NbAlN2 (P-3m1, no. 164), biaxially strained by -1.2% in the (0001) plane
functional: DFT-PBE
unit-cell edge length a: 2.872 angstrom
unit cell dimension c: 5.374 angstrom
crystal density: 6.398 g/cm^3
mean nearest-neighbour (NN) spacing: 2.085 angstrom
shortest N nearest-neighbour distance: 2.031 angstrom
maximum distance from N to its first-shell neighbors: 2.245 angstrom

ordered Sn0.5Ge0.5Se0.5Te0.5 (Pm, no. 6)
functional: rev-vdW-DF2
unit-cell edge length a: 4.606 angstrom
b: 4.169 angstrom
unit cell dimension c: 11.62 angstrom
crystal density: 5.923 g/cm^3
mean nearest-neighbour (NN) spacing: 2.730 angstrom
interaxial angle β in the conventional cell: 90.58 deg

TiFe3Co2 (Cmmm, no. 65)
functional: DFT-PBE
remark: doubtful
unit-cell edge length a: 4.004 angstrom
b: 12.17 angstrom
unit cell dimension c: 2.951 angstrom
crystal density: 7.698 g/cm^3
mean nearest-neighbour (NN) spacing: 2.465 angstrom
shortest Co nearest-neighbour distance: 2.454 angstrom

SnSe2O6 (Pa-3, no. 205)
functional: DFT-r2SCAN
unit-cell edge length a: 8.231 angstrom
crystal density: 4.438 g/cm^3
mean nearest-neighbour (NN) spacing: 1.751 angstrom
shortest O nearest-neighbour distance: 1.713 angstrom
maximum distance from O to its first-shell neighbors: 1.713 angstrom
observed: a = 8.172 Å (single crystal, single-crystal X-ray diffraction), density = 4.534 g/cm³ (α, cubic, single crystal, calculated from X-ray cell)

ScIn2AlO6 (R3)
functional: DFT-PBE
unit-cell edge length a: 5.342 angstrom
unit cell dimension c: 14.18 angstrom
crystal density: 5.651 g/cm^3
mean nearest-neighbour (NN) spacing: 2.008 angstrom

MgAgP (Pnma, no. 62), biaxially strained by -1.5% in the (001) plane
functional: DFT-PBE
unit-cell edge length a: 6.744 angstrom
b: 3.935 angstrom
unit cell dimension c: 7.901 angstrom
crystal density: 5.169 g/cm^3
mean nearest-neighbour (NN) spacing: 2.583 angstrom
shortest P nearest-neighbour distance: 2.530 angstrom

BiTaN2Cl2 (Cmmm, no. 65)
functional: DFT-PBE
unit-cell edge length a: 7.176 angstrom
b: 10.03 angstrom
unit cell dimension c: 3.205 angstrom
crystal density: 7.038 g/cm^3
mean nearest-neighbour (NN) spacing: 2.248 angstrom

CdCl2, 2D sheet
functional: DFT-PBEsol
unit-cell edge length a: 3.815 angstrom
mean nearest-neighbour (NN) spacing: 2.630 angstrom
geometric thickness (center to center of the outermost atoms): 2.876 angstrom
shortest Cl nearest-neighbour distance: 2.630 angstrom
maximum distance from Cl to its first-shell neighbors: 2.630 angstrom

wurtzite InP (P6_3mc, no. 186)
functional: DFT-PBE
unit-cell edge length a: 4.207 angstrom
unit cell dimension c: 6.901 angstrom
crystal density: 4.578 g/cm^3
mean nearest-neighbour (NN) spacing: 2.578 angstrom
shortest P nearest-neighbour distance: 2.578 angstrom
maximum distance from P to its first-shell neighbors: 2.587 angstrom
observed: InP (P63mc): a = 4.142, c = 6.801 Å (nanostructure, X-ray diffraction); InP (cubic -43m, F-43m): density = 4.787 g/cm³

GeBiSbTe4 (C2/m), +1% biaxial strain in the (010) plane
functional: DFT-r2SCAN
unit-cell edge length a: 26.99 angstrom
b: 4.267 angstrom
unit cell dimension c: 7.600 angstrom
crystal density: 6.970 g/cm^3
mean nearest-neighbour (NN) spacing: 2.998 angstrom
shortest Ge nearest-neighbour distance: 2.960 angstrom

MgHg2BeO4 (Pmmm), at 3 GPa
functional: DFT-PBE
unit-cell edge length a: 3.184 angstrom
b: 4.643 angstrom
unit cell dimension c: 6.513 angstrom
crystal density: 8.597 g/cm^3
mean nearest-neighbour (NN) spacing: 2.218 angstrom
⟨d⟩ from the Be site to its 6 NNs: 2.186 angstrom

In8SeSTe6 (Cmm2), at 1 GPa
functional: DFT-r2SCAN
unit-cell edge length a: 7.048 angstrom
b: 11.84 angstrom
unit cell dimension c: 11.81 angstrom
crystal density: 6.049 g/cm^3
mean nearest-neighbour (NN) spacing: 2.893 angstrom
shortest Te nearest-neighbour distance: 2.815 angstrom

Li2NbBiO6 (R3, no. 146), biaxially strained by +1.2% in the (0001) plane
functional: DFT-PBEsol
unit-cell edge length a: 5.404 angstrom
unit cell dimension c: 28.86 angstrom
crystal density: 5.619 g/cm^3
mean nearest-neighbour (NN) spacing: 1.969 angstrom
shortest Nb nearest-neighbour distance: 1.849 angstrom
maximum distance from Nb to its first-shell neighbors: 1.877 angstrom

ordered GaTe0.25Se0.5S0.25 (P3m1, no. 156)
functional: PBE+D3(BJ)
unit-cell edge length a: 3.819 angstrom
unit cell dimension c: 15.87 angstrom
crystal density: 4.942 g/cm^3
mean nearest-neighbour (NN) spacing: 2.474 angstrom
shortest Te nearest-neighbour distance: 2.612 angstrom
maximum distance from Te to its first-shell neighbors: 2.612 angstrom

ordered AlP0.8As0.2 (I-4, no. 82), biaxially strained by -1% in the (001) plane
functional: DFT-PBEsol
unit-cell edge length a: 8.627 angstrom
unit cell dimension c: 5.568 angstrom
crystal density: 2.675 g/cm^3
mean nearest-neighbour (NN) spacing: 2.369 angstrom
shortest P nearest-neighbour distance: 2.361 angstrom
maximum distance from P to its first-shell neighbors: 2.367 angstrom

InBiS2 (P-6m2, no. 187)
functional: DFT-PBEsol
unit-cell edge length a: 3.814 angstrom
unit cell dimension c: 8.788 angstrom
crystal density: 5.817 g/cm^3
mean nearest-neighbour (NN) spacing: 2.697 angstrom

MgZnGeO4 (Imma), +2% uniaxial strain along [100]
functional: DFT-PBEsol
unit-cell edge length a: 5.991 angstrom
b: 5.901 angstrom
unit cell dimension c: 8.456 angstrom
crystal density: 5.028 g/cm^3
mean nearest-neighbour (NN) spacing: 1.942 angstrom
shortest O nearest-neighbour distance: 1.865 angstrom

Mn2SeO4F2 (C2/c, no. 15)
functional: PBE+U
unit-cell edge length a: 12.09 angstrom
b: 4.877 angstrom
unit cell dimension c: 8.070 angstrom
interaxial angle β in the conventional cell: 115.5 deg

MgPb2S2Se (Imm2, no. 44), biaxially strained by -1.5% in the (001) plane
functional: DFT-PBEsol
unit-cell edge length a: 3.939 angstrom
b: 5.785 angstrom
unit cell dimension c: 12.44 angstrom
crystal density: 6.816 g/cm^3
mean nearest-neighbour (NN) spacing: 2.741 angstrom
shortest Mg nearest-neighbour distance: 2.594 angstrom

PdWS3Se (P3m1, no. 156), at a pressure of 3 GPa
functional: rev-vdW-DF2
unit-cell edge length a: 3.347 angstrom
unit cell dimension c: 11.10 angstrom
crystal density: 7.176 g/cm^3
mean nearest-neighbour (NN) spacing: 2.422 angstrom
shortest W nearest-neighbour distance: 2.439 angstrom
maximum distance from W to its first-shell neighbors: 2.441 angstrom

Hf2V2CN3 (C2/m, no. 12)
functional: DFT-r2SCAN
unit-cell edge length a: 10.29 angstrom
b: 3.094 angstrom
unit cell dimension c: 5.307 angstrom
crystal density: 10.21 g/cm^3
mean nearest-neighbour (NN) spacing: 2.077 angstrom
interaxial angle β in the conventional cell: 99.18 deg

MgIn (P4/mmm, no. 123)
functional: DFT-PBE
unit-cell edge length a: 3.259 angstrom
unit cell dimension c: 4.431 angstrom
crystal density: 4.909 g/cm^3
mean nearest-neighbour (NN) spacing: 3.197 angstrom
shortest Mg nearest-neighbour distance: 3.197 angstrom
maximum distance from Mg to its first-shell neighbors: 3.259 angstrom
observed: a = 3.24, c = 4.38 Å (L1_0 (AuCu type))

ordered BaHf0.5Zr0.5P2 (P4mm, no. 99)
functional: DFT-PBEsol
unit-cell edge length a: 4.861 angstrom
unit cell dimension c: 9.326 angstrom
crystal density: 5.035 g/cm^3
mean nearest-neighbour (NN) spacing: 2.622 angstrom
shortest Zr nearest-neighbour distance: 2.404 angstrom
maximum distance from Zr to its first-shell neighbors: 2.562 angstrom

TiV2NbO8 (Pm), +3% uniaxial strain along [001]
functional: DFT-PBEsol
unit-cell edge length a: 5.762 angstrom
b: 3.819 angstrom
unit cell dimension c: 9.022 angstrom
crystal density: 3.100 g/cm^3
mean nearest-neighbour (NN) spacing: 1.846 angstrom
shortest Nb nearest-neighbour distance: 1.839 angstrom